r2SCAN+rVV10 gives a Mo dopant on a Ru site in rutile-type RuO₂ (1 of 8 replaced) a ΔE_sub of -2.62 eV.
Measurements on bulk MoP2 (orthorhombic Cmc21) find a band gap of 0 eV (metallic, no gap). WC predicts that the (100) surface of MoP2 in Cmc21 (9.4 Å film) has a theoretical energy gap of 0.00 eV.
HSE06 hybrid DFT gives Ga₂CaSiN₄ in I4̄2m an average electron effective mass of 0.25 m₀.
DFT (PBEsol) gives neutral Sn on the S site (next to 1 Cd and 5 Pb) in SnCdPb₆S₈ in P2/m (32 atoms per supercell, pure elements as reference) an E_form of 2.75 eV.
r2SCAN meta-GGA gives a Bi dopant on a Se site (site 1 of 2) in Cu₃PS₂Se₂ in Pmn2₁ (1 of 8 replaced) a ΔE_sub of 1.82 eV.
r2SCAN meta-GGA predicts that Fe substituting for Ir (13-fold site) in Ti2Ir6B in P4/mmm (1 in 24) has a D(E) averaged from about 0.4 eV below to about 0.4 eV above EF of 0.358 states/eV per atom, a near-EF spin polarization of -1.41 %, a total spin moment per cell of 1.438 μB and a largest on-site spin moment of 2.142 μB.
r2SCAN meta-GGA predicts that a neutral Te vacancy defect in Cd₃MgTe₄ in I4̄2m (calculated in a cell of 32 atoms) has an average displacement of first-nearest-neighbor atoms away from the defect site of -0.311 Å and a maximum host-atom displacement of 1.156 Å.
HSE12s gives Hg₂SeTe in Pmn2₁ a theoretical energy gap of 0.00 eV.
r2SCAN meta-GGA gives Zn₃S₂Se in P3m1 a cell parameter a of 3.874 Å, a c-axis length of 9.496 Å, a crystal density of 4.564 g/cm³, a nearest-neighbor distance averaged over all atoms of 2.349 Å and a shortest interatomic distance of 2.328 Å.
DFT-LDA predicts that a neutral Al vacancy (site 4 of 5) in InGaAl5P7 in R3m (42-atom cell, from the pure elements) (remark: doubtful: it includes the strain energy of another functional's geometry) has an E_form of 5.29 eV.
DFT-LDA gives neutral interstitial N in Al₆MoTi in P4/mmm (32 atoms per supercell, pure elements as reference) (remark: doubtful: it includes the strain energy of another functional's geometry) an E_form of -0.92 eV.
HSE06 hybrid DFT gives L12 Ir₃Ta in Pm3̄m a D(E) averaged from about 0.4 eV below to about 0.4 eV above EF of 0.222 states/eV per atom.
HISS predicts that the CuScSe₂ (112̄0) surface in P3m1 (film 15.5 angstroms in thickness) (remark: doubtful: it includes the strain energy of another functional's geometry) has a specific surface energy of 0.59 J m-2.
r2SCAN+D3(BJ) predicts that a freestanding sheet of CdBr₂ in R3̄m (1 ML) has an E_vac − E_CBM of 3.60 eV.
DFT (PBEsol) predicts that neutral S on the Pd site (6-fold site) in Pd₃S₄ in Fd3̄m (calculated in a cell of 56 atoms) has a D(E) averaged from about 0.4 eV below to about 0.4 eV above EF of 0.457 states/eV per atom.
MACE-MPA-0 (machine-learned potential) predicts that a Cu dopant on a Zn site (site 3 of 3) in Zn₆CdO₇ in Imm2 (1 of 12 replaced) has a ΔE_sub of 2.28 eV.
PET-OMAD-S (machine-learned potential) predicts that the W₅Ta₄ (101) surface in I4/mmm (film 12.1 angstroms in thickness) has a specific surface energy of 3.46 J m-2.
DFT (PBEsol) gives GaInNa₂S₄ in I4̄ a crystal density of 3.063 g/cm³, a nearest-neighbor distance averaged over all atoms of 2.423 Å, a cell parameter a of 6.406 Å, a c-axis length of 9.479 Å and a mean bond length at the Na site for 4-fold coordination of 2.771 Å.
r2SCAN meta-GGA gives Al₄NiCo₅Ta₂ in I4/mmm a volume per atom of 12.2 A^3/atom.
SevenNet-l3i5 (machine-learned potential) gives the Sn₂NiAuBa (100) surface in P4/nmm (film 7.0 angstroms in thickness) a specific surface energy of 0.46 J m-2.
r2SCAN meta-GGA predicts that neutral Mg on the In site in In₂Mg₅Sr in Immm (calculated in a cell of 24 atoms) has an average displacement of first-nearest-neighbor atoms away from the defect site of 0.025 Å and a maximum host-atom displacement of 0.052 Å.
MACE-MPA-0+D3(BJ) (machine-learned potential) predicts that H₆Cd₂SeSBr₆ in P1 has a volume per atom of 23.9 A^3/atom.
DFT (PBEsol) predicts that PtRh₂Ir in R3̄m has a ΔHf of -0.03 eV atom⁻¹.
TM gives an Ag dopant on a Zn site (next to 2 Pd and 10 Zn) in Zn₈Pd in I4/mmm (1 of 24 replaced) (remark: doubtful: it includes the strain energy of another functional's geometry) a ΔE_sub of -0.09 eV.
HSE06 hybrid DFT gives neutral Al on the P site (site 3 of 7) in AlGaIn₅P₇ in R3m (calculated in a cell of 42 atoms) a theoretical HOMO-LUMO gap of 0.000 eV.
PET-OMat-S (machine-learned potential) gives Hf4GeSi in I422 a ΔHf of -0.69 eV atom⁻¹.
When Ga (Cmce) is measured, the mean surface energy is 0.77 J/m² (293 K). HSE06 hybrid DFT predicts that the body-centered tetragonal Ga (001) surface (film 11.2 angstroms in thickness) (remark: doubtful: it includes the strain energy of another functional's geometry) has a specific surface energy of 0.46 J m-2.
In the lab, Al5Rh2 (P63/mmc) shows a = 7.893, c = 7.854 Å (D8_11). r2SCAN meta-GGA gives Al₅Rh₂ in P6₃/mmc a cell parameter a of 7.897 Å and a c-axis length of 7.839 Å.
r2SCAN+rVV10 predicts that Ga substituting for Zn (next to 3 Pd) in Ba4PdCuZn2 in P-6m2 (1 in 8) has a ΔE_sub of -0.42 eV.
r2SCAN+rVV10 predicts that a freestanding sheet of CrCu₂Se₄ in I4̄2m (3-layer slab) has an E_vac − E_CBM of 4.90 eV.
HSE06@PBE predicts that the (10-10) surface of Al2GaB3N6 in P31m (12.8 Å film) has a theoretical energy gap of 3.73 eV.
HSE12 predicts that the (11-20) surface of Al5PAsSb3 in R3m (6.3 Å film) has an E_vac − E_CBM of 4.76 eV.